Computed values

compound, symmetry, case, method, result, expt.
AgHfPd, No. 107, "ε_[110] = -1%, uniaxial", r²SCAN+rVV10, D(E) averaged from about 0.2 eV below to about 0.2 eV above EF 0.342 states/eV per atom; Fermi velocity averaged over the Fermi surface 5.652 10⁵ m/s, -
CoGePtSi3, No. 160, -, HSE12+SOC, D(E) averaged from about 0.2 eV below to about 0.2 eV above EF 0.142 states/eV per atom, -
AlSc5Zn4, No. 123, -, r²SCAN+SOC, D(E) averaged from about 0.2 eV below to about 0.2 eV above EF 0.702 states/eV per atom, -
BCo2, No. 140, -, SOGGA11, D(E) averaged from about 0.2 eV below to about 0.2 eV above EF 1.147 states/eV per atom; spin polarization near EF -51.96 %; maximum atom-resolved spin moment 1.020 μ_B, "ordered moment 0.81 μB (single crystal, for Co, magnetometry)"
In3B2PAs4, Imm2, -, DFT (PBEsol), D(E) averaged from about 0.2 eV below to about 0.2 eV above EF 0.084 states/eV per atom, -
Al2B2NP3, No. 156, "ε_[11-20] = -0.5%, uniaxial", DFT (r2SCAN), D(E) averaged from about 0.2 eV below to about 0.2 eV above EF 0.049 states/eV per atom; strain energy 0.316 meV atom⁻¹; uniaxial stress (tension positive) -1.266 GPa, -
epsilon1-Cu3Ge, -, "ε_[100] = -2%, uniaxial", SOGGA11, D(E) averaged from about 0.2 eV below to about 0.2 eV above EF 0.284 states/eV per atom, -
MgNbO6Sr2, No. 12, -, hybrid DFT (HSE06), D(E) averaged from about 0.2 eV below to about 0.2 eV above EF 0.368 states/eV per atom, -
In3Pt2, No. 164, "ε_[0001] = -1.5%, uniaxial", DFT (r2SCAN), D(E) averaged from about 0.2 eV below to about 0.2 eV above EF 0.222 states/eV per atom; strain energy 1.721 meV atom⁻¹; uniaxial stress (tension positive) -2.060 GPa, -
AgCrZr2, No. 123, -2% equibiaxial strain in (001), DFT (PBEsol), "D(E) averaged from about 0.2 eV below to about 0.2 eV above EF 0.979 states/eV per atom; Fermi velocity averaged over the Fermi surface 3.034 10⁵ m/s; average in-plane normal stress (+ tensile, − compressive) -2.691 GPa", -
δ-Cr, -, -, DFT (r2SCAN), D(E) averaged from about 0.2 eV below to about 0.2 eV above EF 0.555 states/eV per atom, -
CdPbSe3Sn, No. 107, with the lattice vectors of PbSnZnSe3, hybrid DFT (HSE06), D(E) averaged from about 0.2 eV below to about 0.2 eV above EF 0.036 states/eV per atom, -
CoCu3Ni2Pt2, No. 47, -, DFT (r2SCAN), D(E) averaged from about 0.2 eV below to about 0.2 eV above EF 0.807 states/eV per atom; spin polarization near EF -54.25 %; maximum atom-resolved spin moment 2.137 μ_B, -
NTiV2, No. 129, -, r²SCAN+SOC, D(E) averaged from about 0.2 eV below to about 0.2 eV above EF 0.715 states/eV per atom, -
AlAuMnNi, No. 47, with the lattice vectors of MnRhNiAl, DFT (LDA), D(E) averaged from about 0.2 eV below to about 0.2 eV above EF 0.732 states/eV per atom; Fermi velocity averaged over the Fermi surface 3.314 10⁵ m/s; spin polarization near EF -56.63 %; maximum atom-resolved spin moment 3.165 μ_B; magneto-crystalline anisotropy energy per atom (positive values indicate an easy axis) -0.071 meV atom⁻¹; E_MCA/V (easy axis positive) -0.938 MJ/m³, -
MoTa7, No. 139, +1% equibiaxial strain in (001), DFT (r2SCAN), "D(E) averaged from about 0.2 eV below to about 0.2 eV above EF 1.143 states/eV per atom; average in-plane normal stress (+ tensile, − compressive) 2.224 GPa", -